compound & space group & case & method & remark & highest zone-center phonon frequency [cm⁻¹] & observed \\
\hline
ordered GeS1.5Te0.5 & Pm & - & r2SCAN+D3(BJ) & without LO-TO splitting & 365 & - \\
ThRb2Br2I4 & C2/m & - & PET-MAD-S 1.6 (machine-learned potential) & without LO-TO splitting & 182 & - \\
ReCaF6 & R-3 & -2% biaxial strain in the (11-20) plane & HSE06 & without LO-TO splitting & 671 & - \\
HgCd2MgTe4 & P-42m & at 3 GPa & HSE06 & without LO-TO splitting & 274 & - \\
ceria (CeO2) & - & +3% shear strain between [001] and [110] & r2SCAN & without LO-TO splitting & 437 & unstrained CeO2 (fluorite, Fm-3m): highest zone-centre phonon 465 cm⁻¹ \\
SnAg4Au & C2/m & - & r2SCAN & without LO-TO splitting & 144 & - \\
Hg3MgS2Te2 & R3m & - & r2SCAN & without LO-TO splitting & 276 & - \\
anti-rutile Ti2N & - & +0.75% uniaxial strain along [110] & r2SCAN & without LO-TO splitting & 641 & - \\
Ba6S5Te & C2/m & +6.75% shear strain between [001] and [010] & PBEsol & without LO-TO splitting & 220 & - \\
AlGa4P2As3 & R3m & -1.5% biaxial strain in the (0001) plane & r2SCAN & without LO-TO splitting & 434 & - \\
SnAgSb & F-43m & - & PET-OMAD-S (machine-learned potential) & without LO-TO splitting & 105 & - \\
Ga4Ta2Zr & I4/mmm & - & PBEsol & without LO-TO splitting & 287 & - \\